Simulation summary

- FeSi-type osmium monosilicide (#198): GGA-PBE lattice parameter a 4.793 Å, ρ 13.17 g/cm³, mean NN distance 2.387 Å, separation of the closest pair of atoms 2.387 Å; vs experiment: a = 4.729 Å, density 13.71 g/cm³ (FeSi type)